Calculated properties

crystal  space group  system  functional  result  measured
In8TeSSe6  Cm, monoclinic  (100)-plane biaxial strain: +0.8%  r²SCAN+D3(BJ)  unit-cell parameter a 34.51 angstrom; unit-cell edge length b 4.074 angstrom; c-axis lattice parameter 7.044 angstrom; mass per unit volume 5.317 g cm⁻³; ⟨d_NN⟩ 2.643 angstrom; shortest In–X distance (X in the first shell) 2.558 angstrom  -
Ba2PbSnO6  P4/mmm, tetragonal  (001)-plane biaxial strain: -2.25%  DFT-PBEsol  unit-cell parameter a 5.825 angstrom; c-axis lattice parameter 4.270 angstrom; mass per unit volume 7.985 g cm⁻³; ⟨d_NN⟩ 2.226 angstrom; shortest Sn–X distance (X in the first shell) 2.012 angstrom; maximum first-shell bond length around tin 2.135 angstrom  -
Ge3SnS2Te2  P4/mmm  at 0.5 GPa  DFT-r2SCAN  unit-cell parameter a 4.136 angstrom; c-axis lattice parameter 11.57 angstrom; mass per unit volume 5.501 g cm⁻³; ⟨d_NN⟩ 2.850 angstrom; shortest Te–X distance (X in the first shell) 2.842 angstrom; maximum first-shell bond length around tellurium 2.945 angstrom  -
SrIn2As2  P63/mmc  -  DFT-r2SCAN  unit-cell parameter a 4.258 angstrom; c-axis lattice parameter 18.20 angstrom; mass per unit volume 5.426 g cm⁻³; ⟨d_NN⟩ 2.810 angstrom; shortest In–X distance (X in the first shell) 2.722 angstrom; maximum first-shell bond length around indium 2.794 angstrom  a = 4.215, c = 18.067 Å (hexagonal)
NiAl2  P-3m1, trigonal  (0001)-plane biaxial strain: +0.5%  DFT-r2SCAN  unit-cell parameter a 2.784 angstrom; c-axis lattice parameter 6.045 angstrom; mass per unit volume 4.611 g cm⁻³; ⟨d_NN⟩ 2.458 angstrom; shortest Al–X distance (X in the first shell) 2.458 angstrom; maximum first-shell bond length around aluminum 2.458 angstrom  -
CdZn3Te4  Amm2, orthorhombic  uniaxial strain ε = +1.6% along [001]  DFT-PBE  unit-cell parameter a 4.407 angstrom; unit-cell edge length b 8.828 angstrom; c-axis lattice parameter 12.77 angstrom; mass per unit volume 5.475 g cm⁻³; ⟨d_NN⟩ 2.697 angstrom; shortest Zn–X distance (X in the first shell) 2.661 angstrom  -
Ni2GaAl  P4/mmm, tetragonal  (110)-plane biaxial strain: -2%  DFT-PBE  unit-cell parameter a 4.118 angstrom; c-axis lattice parameter 2.869 angstrom; mass per unit volume 7.318 g cm⁻³; ⟨d_NN⟩ 2.509 angstrom; shortest Ga–X distance (X in the first shell) 2.509 angstrom; maximum first-shell bond length around gallium 2.509 angstrom  -
La2Ta2O9  C2/m, monoclinic  -  DFT-PBEsol  unit-cell parameter a 15.49 angstrom; unit-cell edge length b 3.878 angstrom; c-axis lattice parameter 6.685 angstrom; mass per unit volume 6.827 g cm⁻³; ⟨d_NN⟩ 2.004 angstrom; cell angle beta (conventional cell) 108.3 deg  -
dicopper antimonide  P4/nmm, tetragonal  (001)-plane biaxial strain: +1.5%  DFT-PBE  unit-cell parameter a 4.093 angstrom; c-axis lattice parameter 6.062 angstrom; mass per unit volume 8.138 g cm⁻³; ⟨d_NN⟩ 2.614 angstrom; shortest Sb–X distance (X in the first shell) 2.660 angstrom; maximum first-shell bond length around antimony 2.903 angstrom  unstrained Cu2Sb (cuprostibite, P4/nmm): density = 8.42 g/cm³ (calculated from cell, natural mineral, X-ray); unstrained Cu2Sb (γ (C38), P4/nmm): a = 3.97, c = 6.07 Å
CoBi2O6  P1, triclinic  -  PBE+U  unit-cell parameter a 5.061 angstrom; unit-cell edge length b 8.936 angstrom; c-axis lattice parameter 8.949 angstrom  -
PbCdTe2  P3m1, trigonal  at 1 GPa  DFT (LDA)  unit-cell parameter a 4.449 angstrom; c-axis lattice parameter 8.539 angstrom; mass per unit volume 6.522 g cm⁻³; ⟨d_NN⟩ 2.811 angstrom; shortest Te–X distance (X in the first shell) 2.727 angstrom; maximum first-shell bond length around tellurium 2.997 angstrom  -
AlGaP2  P-4m2, tetragonal  -  DFT-PBEsol  unit-cell parameter a 3.856 angstrom; c-axis lattice parameter 5.448 angstrom; mass per unit volume 3.251 g cm⁻³; ⟨d_NN⟩ 2.361 angstrom  -
WNb2ReS8  Pmm2, orthorhombic  (001)-plane biaxial strain: -1%  r²SCAN+D3(BJ)  unit-cell parameter a 3.192 angstrom; unit-cell edge length b 12.10 angstrom; c-axis lattice parameter 5.612 angstrom; mass per unit volume 6.222 g cm⁻³; ⟨d_NN⟩ 2.407 angstrom; shortest W–X distance (X in the first shell) 2.404 angstrom  -
EuPtIn  Pnma  -  PBE+U  unit-cell parameter a 7.540 angstrom; unit-cell edge length b 4.575 angstrom; c-axis lattice parameter 8.537 angstrom  a = 7.469, b = 4.473, c = 8.435 Å (single crystal, single-crystal X-ray diffraction, on the paper's own axes)
YScSi2O7  C2, monoclinic  uniaxial strain ε = +1% along [100]  DFT-PBEsol  unit-cell parameter a 6.756 angstrom; unit-cell edge length b 8.646 angstrom; c-axis lattice parameter 4.676 angstrom; mass per unit volume 3.748 g cm⁻³; ⟨d_NN⟩ 1.732 angstrom; shortest Sc–X distance (X in the first shell) 2.104 angstrom  -
SnGeO2  P4/nmm, tetragonal  (001)-plane biaxial strain: +1.5%  rev-vdW-DF2  unit-cell parameter a 3.784 angstrom; c-axis lattice parameter 9.144 angstrom; mass per unit volume 5.664 g cm⁻³; ⟨d_NN⟩ 2.179 angstrom; shortest O–X distance (X in the first shell) 2.126 angstrom; maximum first-shell bond length around oxygen 2.233 angstrom  -